DFT results

Compound & Symmetry & System & Theory & Remark & Result & observed \\
\hline
Ba$_{2}$O$_{6}$SnTi & Pmm2 & +0.5% equibiaxial strain in (010) & DFT-PBEsol & - & longest distance from Sn to its first shell of neighbours 2.079 Å; strain normal to the (010) plane -0.315 % & - \\
InGaO2 & P4mm & - & PBE+D3(BJ) & - & density 5.891 g/cm³; mean distance to the nearest neighbour 2.055 Å; lattice constant a 3.704 Å & - \\
LiMn$_{3}$O$_{6}$Sr$_{2}$ & Fmmm & - & DFT-r2SCAN & - & largest spin moment on one atom 3.210 μB & - \\
CSi$_{7}$ & C2/m & - & Tersoff (force field) & - & volume 17 Å³/atom & - \\
AgAl$_{2}$Cl$_{8}$Cu & P$\bar{4}$ & - & DFT-PBEsol & - & volume 26 Å³/atom & - \\
GePt & R$\bar{3}$m & fixed SnGe cell & rev-vdW-DF2 & - & density of states within about 0.2 eV of the Fermi level 1.323 states/eV per atom; mean Fermi velocity 2.415 10⁵ m/s & - \\
tetragonal HfO$_{2}$ & - & +1.5% equibiaxial strain in (001) & PET-OMAD-S (machine-learned potential) & - & volume 11 Å³/atom & unstrained HfO2 (P21/c): volume = 11.53 Å³/atom (diffraction) \\
AgTi$_{3}$ & Pm$\bar{3}$m & - & MACE-MPA-0 (machine-learned potential) & - & bulk modulus 111 GPa & - \\
YAlO3 & R-3c & - & DFT-r2SCAN & - & static dielectric constant 43 & YAlO3 (phase not stated): static permittivity = 16 (77 K, at 10 GHz) \\
ordered Sn$_{0.5}$Si$_{0.5}$O$_{2}$ & C2/m & - & DFT-PBE & doubtful: it includes the strain energy of another functional's geometry & formation energy -1.8 eV/atom & - \\
erniggliite (As$_{2}$S$_{6}$SnTl$_{2}$) & - & - & PW91 & - & volume 27 Å³/atom & volume = 25.17 Å³/atom (diffraction) \\
MoS$_{4}$V & P$\bar{6}$m2 & fixed TaMoS$_{4}$ cell & PBE+D3(BJ) & - & net magnetic moment 0.1 μB/atom & - \\
AsBrHg$_{2}$ & P3m1 & - & DFT-PBEsol & - & formation energy -0.1 eV/atom & - \\
ordered Sc$_{0.5}$Ga$_{0.5}$N & R$\bar{3}$m & - & PET-MAD-S 1.6 (machine-learned potential) & - & volume 10 Å³/atom & - \\
FeMnNi2 & P3m1 & on the lattice of FePtNi2 & DFT-r2SCAN & - & net magnetic moment 2.0 μB/atom & - \\
Mo$_{2}$Se$_{6}$Ti & P$\bar{3}$m1 & fixed Hf$_{2}$TiSe$_{6}$ cell & rev-vdW-DF2 & - & mean distance to the nearest neighbour 2.608 Å; mean distance from the Mo site to its 6 nearest neighbours 2.614 Å & - \\
F$_{6}$Mn$_{2}$Rb & Imma & - & PBE+U & - & volume 17 Å³/atom & - \\
Sc2In3Al2N7 & R3m & +1% uniaxial strain along [0001] & DFT-r2SCAN & - & mean electron effective mass 0.57 m_e & - \\
GeO$_{3}$Ti & Pm$\bar{3}$m & - & DFT-r2SCAN & - & mean electron effective mass 0.29 m_e & - \\
Zn2SeTe & P-4m2 & +1% biaxial strain in the (100) plane, other dimensions held & DFT-PBEsol & - & calculated band gap 0.8 eV & unstrained ZnSe0.5Te0.5 (alloy, F-43m): band gap = 2.12 eV \\
F$_{2}$I$_{2}$KY & R3m & - & PBE+D3(BJ) & - & bulk modulus 23 GPa & - \\
Cs2Co3N2S & P6/mmm & - & PET-OMat-S (machine-learned potential) & - & formation energy 0.3 eV/atom & - \\
calcite-type CO$_{3}$Zn & - & - & DFT-r2SCAN & - & calculated smallest direct gap 5.240 eV & - \\
C & - & two-dimensional crystal, uniaxial ΔL/L$_{0}$ = +1% along the in-plane direction orthogonal to a shortest lattice vector & non-SCC DFTB+LJ (tight binding) & - & lowest optical phonon at the zone centre (negative if imaginary) 838.2 cm⁻¹ & - \\